crystal & symmetry & functional & result & experiment \\
\hline
SnIn$_2$Ni$_3$ & P6/mmm & DFT-r2SCAN & free-carrier plasma frequency 5.1 eV; r.m.s. band velocity at the Fermi level 0.51 ×10⁶ m/s; electron–phonon coupling-weighted log-average phonon energy ħω_log 15 meV; coupling-weighted RMS phonon energy 18 meV; EPC constant λ × second moment of the phonon energy ⟨ω²⟩ 70 meV²; phonon energy at 50% of the integrated e-ph coupling strength λ 17 meV & - \\
MoW & Fd$\bar{3}$m & DFT-r2SCAN & free-carrier plasma frequency 7.5 eV; r.m.s. band velocity at the Fermi level 0.89 ×10⁶ m/s; electron–phonon coupling-weighted log-average phonon energy ħω_log 21 meV; coupling-weighted RMS phonon energy 23 meV; EPC constant λ × second moment of the phonon energy ⟨ω²⟩ 160 meV²; phonon energy at 50% of the integrated e-ph coupling strength λ 21 meV & - \\
VWMo & I4mm & DFT-r2SCAN & free-carrier plasma frequency 6.9 eV; r.m.s. band velocity at the Fermi level 0.84 ×10⁶ m/s; total DOS at the Fermi level (both spins) 0.38 per eV per atom; EPC constant λ 0.18; transport electron-phonon coupling constant 0.18; median phonon energy weighted by α_tr²F(ω)/ω 27 meV & - \\
iridium & P6$_3$/mmc & PBEsol + spin-orbit coupling & ω$_p$ (E ∥ a) 8.2 eV; plasma frequency ω$_p$ along c 7.0 eV & - \\
Hf$_3$Se$_2$ & I4/mmm & DFT-r2SCAN & free-carrier plasma frequency 3.5 eV; r.m.s. band velocity at the Fermi level 0.60 ×10⁶ m/s; total DOS at the Fermi level (both spins) 0.29 per eV per atom; EPC constant λ 0.28; transport electron-phonon coupling constant 0.33; median phonon energy weighted by α_tr²F(ω)/ω 10 meV & - \\
L21 InHfAu$_2$ & - & PBEsol + spin-orbit coupling & free-carrier plasma frequency 5.6 eV; r.m.s. band velocity at the Fermi level 0.88 ×10⁶ m/s; total DOS at the Fermi level (both spins) 0.29 per eV per atom; EPC constant λ 0.51; transport electron-phonon coupling constant 0.57; median phonon energy weighted by α_tr²F(ω)/ω 5.7 meV & - \\
ZnSrSi & P6$_3$/mmc & DFT-r2SCAN & free-carrier plasma frequency 1.7 eV; r.m.s. band velocity at the Fermi level 0.39 ×10⁶ m/s; total DOS at the Fermi level (both spins) 0.18 per eV per atom; EPC constant λ 0.17; transport electron-phonon coupling constant 0.22; median phonon energy weighted by α_tr²F(ω)/ω 20 meV & - \\
Rh$_2$NdP$_2$ & P4/nmm & DFT-r2SCAN & free-carrier plasma frequency 3.6 eV; r.m.s. band velocity at the Fermi level 0.39 ×10⁶ m/s; total DOS at the Fermi level (both spins) 0.52 per eV per atom; EPC constant λ 0.55; transport electron-phonon coupling constant 0.60; median phonon energy weighted by α_tr²F(ω)/ω 18 meV & - \\
In$_4$RhCa & Pmma & DFT-r2SCAN & free-carrier plasma frequency 3.7 eV; r.m.s. band velocity at the Fermi level 0.78 ×10⁶ m/s; total DOS at the Fermi level (both spins) 0.20 per eV per atom; EPC constant λ 0.21; transport electron-phonon coupling constant 0.21; median phonon energy weighted by α_tr²F(ω)/ω 11 meV & - \\
Zr$_2$HfC$_3$ & P$\bar{3}$m1 & DFT-r2SCAN & free-carrier plasma frequency 3.4 eV; r.m.s. band velocity at the Fermi level 0.67 ×10⁶ m/s; total DOS at the Fermi level (both spins) 0.13 per eV per atom; EPC constant λ 0.19; transport electron-phonon coupling constant 0.22; median phonon energy weighted by α_tr²F(ω)/ω 56 meV & - \\
Al$_2$PtHf$_6$ & P$\bar{6}$2m & PBEsol + spin-orbit coupling & free-carrier plasma frequency 3.7 eV; r.m.s. band velocity at the Fermi level 0.33 ×10⁶ m/s; total DOS at the Fermi level (both spins) 0.92 per eV per atom; EPC constant λ 0.98; transport electron-phonon coupling constant 1.56; median phonon energy weighted by α_tr²F(ω)/ω 6.3 meV & - \\
SnAl$_5$Ba$_5$ & P$\bar{6}$m2 & PBEsol + spin-orbit coupling & free-carrier plasma frequency 2.3 eV; r.m.s. band velocity at the Fermi level 0.43 ×10⁶ m/s; electron–phonon coupling-weighted log-average phonon energy ħω_log 11 meV; coupling-weighted RMS phonon energy 16 meV; EPC constant λ × second moment of the phonon energy ⟨ω²⟩ 87 meV²; phonon energy at 50% of the integrated e-ph coupling strength λ 10 meV & - \\
Ni$_4$Pr$_3$Ge$_4$ & Immm & DFT-r2SCAN & free-carrier plasma frequency 3.5 eV; r.m.s. band velocity at the Fermi level 0.36 ×10⁶ m/s; total DOS at the Fermi level (both spins) 0.67 per eV per atom; EPC constant λ 0.55; transport electron-phonon coupling constant 0.58; median phonon energy weighted by α_tr²F(ω)/ω 12 meV & - \\
Ta$_4$C$_3$ & R3m & PBEsol + spin-orbit coupling & ω$_p$ (E ∥ a) 2.1 eV; plasma frequency ω$_p$ along c 1.8 eV & - \\
HfTe$_4$ & P4/mcc & PBEsol + spin-orbit coupling & ω$_p$ (E ∥ a) 2.0 eV; plasma frequency ω$_p$ along c 2.7 eV & - \\
famatinite (Cu$_3$SbS$_4$) & - & PBEsol + spin-orbit coupling & ω$_p$ (E ∥ a) 2.0 eV; plasma frequency ω$_p$ along c 1.5 eV & - \\
IrTe2 & C2/m & PBEsol + spin-orbit coupling & free-carrier plasma frequency 2.1 eV; r.m.s. band velocity at the Fermi level 0.47 ×10⁶ m/s; electron–phonon coupling-weighted log-average phonon energy ħω_log 14 meV; coupling-weighted RMS phonon energy 16 meV; EPC constant λ × second moment of the phonon energy ⟨ω²⟩ 28 meV²; phonon energy at 50% of the integrated e-ph coupling strength λ 14 meV & IrTe2 (P-3m1): plasma energy = 4.84 eV (single crystal, in the basal plane, 300 K, reflectance) \\
Ta$_3$C$_2$ & R$\bar{3}$m & PBEsol + spin-orbit coupling & ω$_p$ (E ∥ a) 4.3 eV; plasma frequency ω$_p$ along c 6.2 eV & - \\
Pt$_3$Pr$_7$ & P6$_3$mc & DFT-r2SCAN & free-carrier plasma frequency 1.8 eV; r.m.s. band velocity at the Fermi level 0.21 ×10⁶ m/s; total DOS at the Fermi level (both spins) 0.87 per eV per atom; EPC constant λ 0.64; transport electron-phonon coupling constant 0.64; median phonon energy weighted by α_tr²F(ω)/ω 7.6 meV & - \\
Ti$_6$O & P$\bar{3}$1c & DFT-r2SCAN & ω$_p$ (E ∥ a) 2.1 eV; plasma frequency ω$_p$ along c 2.2 eV & - \\
La2Mg4NiCu & Amm2 & DFT-r2SCAN & free-carrier plasma frequency 3.0 eV; r.m.s. band velocity at the Fermi level 0.40 ×10⁶ m/s; electron–phonon coupling-weighted log-average phonon energy ħω_log 11 meV; coupling-weighted RMS phonon energy 15 meV; EPC constant λ × second moment of the phonon energy ⟨ω²⟩ 76 meV²; phonon energy at 50% of the integrated e-ph coupling strength λ 10 meV & - \\
Ge5Te6 & R-3m & PBEsol + spin-orbit coupling & free-carrier plasma frequency 3.6 eV; r.m.s. band velocity at the Fermi level 0.49 ×10⁶ m/s; total DOS at the Fermi level (both spins) 0.55 per eV per atom; EPC constant λ 0.66; transport electron-phonon coupling constant 0.68; median phonon energy weighted by α_tr²F(ω)/ω 9.3 meV & - \\
Al$_4$IrGe & I4$_1$/amd & PBEsol + spin-orbit coupling & ω$_p$ (E ∥ a) 4.5 eV; plasma frequency ω$_p$ along c 4.6 eV & - \\
Ni2ZrSn & Fm-3m & DFT-r2SCAN & free-carrier plasma frequency 4.0 eV; r.m.s. band velocity at the Fermi level 0.44 ×10⁶ m/s; total DOS at the Fermi level (both spins) 0.49 per eV per atom; EPC constant λ 0.75; transport electron-phonon coupling constant 0.79; median phonon energy weighted by α_tr²F(ω)/ω 7.7 meV & - \\